First-principles data

r2SCAN+D3(BJ) run on orpiment (diarsenic trisulfide), (010) plane strained biaxially by -2% finished: volume = 23 Å³ per atom; vs measured: unstrained As2S3 (P21/c): volume 23.38 Å³/atom (diffraction)
r2SCAN+D3(BJ)-ATM run on Sr2Zr3O8 (C2/m), under 12 GPa pressure finished: volume = 14 Å³ per atom
DFT (r2SCAN) run on TiPdSi (Pnma) finished: volume = 15 Å³ per atom
DFT (r2SCAN) run on ordered Mg0.75Hg0.25S0.5Se0.5 (R3m) finished: volume = 25 Å³ per atom
MACE-MPA-0 (machine-learned potential) run on MnHfF6 (R-3) (remark: doubtful) finished: volume = 18 Å³ per atom
DFT (LDA) run on CaO2 (I41/amd) finished: volume = 16 Å³ per atom
DFT (r2SCAN) run on NbW6 (C2/m) finished: volume = 16 Å³ per atom
r2SCAN+rVV10 run on Nb6FeRh (Pm-3) finished: volume = 16 Å³ per atom
PET-OMat-S (machine-learned potential) run on AuCu4In (Cmmm) finished: volume = 14 Å³ per atom
SevenNet-l3i5 (machine-learned potential) run on TiPd2NiGe2 (P-4m2) finished: volume = 15 Å³ per atom
hybrid DFT (HSE06) run on In4SeS (Amm2), +0.5% biaxial strain in the (001) plane finished: volume = 26 Å³ per atom
DFT (r2SCAN) run on Y3Ni4Si4 (Immm) finished: volume = 16 Å³ per atom
DFT (PBEsol) run on Nb4Ta3Mo2 (P-3m1) finished: volume = 17 Å³ per atom
GFN1-xTB (tight binding) run on ordered Si0.125Ge0.875 (P-4m2) finished: volume = 24 Å³ per atom
DFT (PBEsol) run on lithium monoboride (P63/mmc) finished: volume = 11 Å³ per atom
DFT (r2SCAN) run on LiY2RuO6 (P21/c) finished: volume = 11 Å³ per atom
PET-OMat-S (machine-learned potential) run on ScIrCoGe (F-43m), under 15 GPa pressure finished: volume = 14 Å³ per atom
DFT (PBEsol) run on V4Fe4Zn3Cu (I4mm) finished: volume = 12 Å³ per atom
DFT (r2SCAN) run on CaLa2PbO6 (R-3) finished: volume = 16 Å³ per atom
r2SCAN+rVV10 run on C34H42N6NiS4 (P-1) (remark: doubtful: the cell isn't fully relaxed) finished: volume = 10 Å³ per atom; vs measured: volume 10.96 Å³/atom (296 K, diffraction)
hybrid DFT (HSE06) run on tricalcium tellurate (R-3) finished: volume = 13 Å³ per atom
PET-OMat-S (machine-learned potential) run on VGeO4 (Pmmn) finished: volume = 10 Å³ per atom
DFT (LDA) run on PtNi3Ge2 (P4mm) finished: volume = 12 Å³ per atom
DFT (PBEsol) run on Rb3CrTe4 (I-43m) finished: volume = 39 Å³ per atom